Computed values

SnHfSiGeO7 (P1) was studied in r²SCAN, where its static dielectric constant ε0 equals 20.6. rutile tin dioxide (+1.5% biaxial strain parallel to (100)) was studied in r²SCAN, where its calculated lowest direct band-gap energy E_dir equals 1.567 eV. Experimentally, unstrained SnO2 (rutile, P42/mnm) has a band gap of 3.7 eV (0 K). InSb2O4Br (P4/mmm) was studied in TASK, where its hole eff. mass (directional harmonic avg.) equals 0.747 mₑ and its median of the optical transition energies equals 7.034 eV. WHfS4 (P-6m2) was studied in r2SCAN+D3(BJ), where its average volume per atom equals 19.9 Å³/atom. Mn2FeAl (F-43m) was studied in r²SCAN, where its cell length a equals 5.980 Å, its crystallographic density Dx equals 5.985 g/cm3 and its mean nearest-neighbour distance equals 2.589 Å. A15 Ta3Sn was studied in optB88-vdW, where its average volume per atom equals 18.9 Å³/atom. In experiments on it, the volume is 18.36 Å³/atom (diffraction). Mo2WRu3Ni6 (C2/m) (-2.4% biaxial strain parallel to (001)) was studied in HISS, where its calculated band gap Eg equals 0.00 eV. Within r²SCAN, Rb2CuAgZn2Se4 (C2/m) (under uniaxial strain of -0.8% in the [100] direction) (remark: without LO-TO splitting) is found to have a highest Γ-point phonon frequency of 311 cm-1. antiperovskite Sr3SnO (under uniaxial strain of +1.6% in the [001] direction) was studied in HSE, where its average volume per atom equals 27.6 Å³/atom. Within HSE, TaW3 (Immm) (+1% biaxial strain parallel to (001)) is found to have a calculated band gap Eg of 0.00 eV. Within rVV10, ordered AlTe0.25S0.75 (Cm) (remark: doubtful) is found to have an electron effective mass of 0.60 mₑ. ZnBr3 (C2) was studied in GGA-PBEsol (remark: without LO-TO splitting), where its highest Γ-point phonon frequency equals 224 cm-1.